DFT results

When K$_{5}$AuAs$_{2}$ in P6$_{3}$/mmc is calculated with DFT-PBEsol, the cell volume per atom is 33.6 Å³ per atom. As measured, K5AuAs2 (P63/mmc) has a volume of 34.15 Å³/atom (diffraction).

When Fe$_{5}$Mn in P$\bar{3}$m1 is calculated with MACE-MPA-0 (machine-learned potential), the cell volume per atom is 10.7 Å³ per atom.

When In$_{2}$Ga$_{2}$AlAs$_{5}$ in Cm (uniaxial strain ε = +1.5% along [001]) is calculated with GLLB-SC, the calculated minimum direct energy gap is 0.637 eV.

When CdZn$_{3}$SSe$_{3}$ in R3m (uniaxial strain ε = -2% along [1$\bar{1}$00]) is calculated with PBE0@PBE, the calculated minimum direct energy gap is 2.756 eV.

We ran DFT-PBE on Cu3Au-type Mg$_{3}$In (remark: without LO-TO splitting) and found that its top zone-centre optical mode is 230 cm-1.

We ran DFT (LDA) on CdZn5S3Se3 in Cm (-1.5% biaxial strain in the (100) plane) and found that its electron effective mass m* is 0.12 m_e.

We ran DFT-r2SCAN on SnWO$_{5}$ in I4mm and found that its electron effective mass m* is 1.34 m_e.

We ran DFT-PBEsol on CsSnI$_{2}$Br perovskite in P4/mmm and found that its lowest optical phonon frequency at Γ (imaginary shown as negative) is -54.91 cm-1.

When PdNi in R$\bar{3}$m (under biaxial strain of +1% in the (0001) plane) is calculated with WC, the magnetization M is 0.53 μB/atom.

We ran DFT-PBE on chalcopyrite copper aluminum disulfide (uniaxial strain ε = +2% along [100]) and found that its hole effective mass (harmonic mean over directions) is 0.730 m_e, its strain energy is 1.388 meV atom⁻¹ and its applied uniaxial stress (σ > 0 for tension) is 1.248 GPa. In the lab, unstrained CuAlS2 (I-42d) shows a hole mass of 1.1 m_e (single crystal, heavy holes, topmost valence band V1, from exciton translation mass 1.0-1.3, exciton reflectivity analysis).

When WCo$_{3}$PtNi$_{3}$ in P$\bar{4}$m2 (uniaxial strain ε = -1% along [110]) is calculated with DFT-r2SCAN, the magnetization M is 0.58 μB/atom.

When PdPtNi$_{2}$ in Cmmm is calculated with EAM (force field), the cell volume per atom is 12.7 Å³ per atom.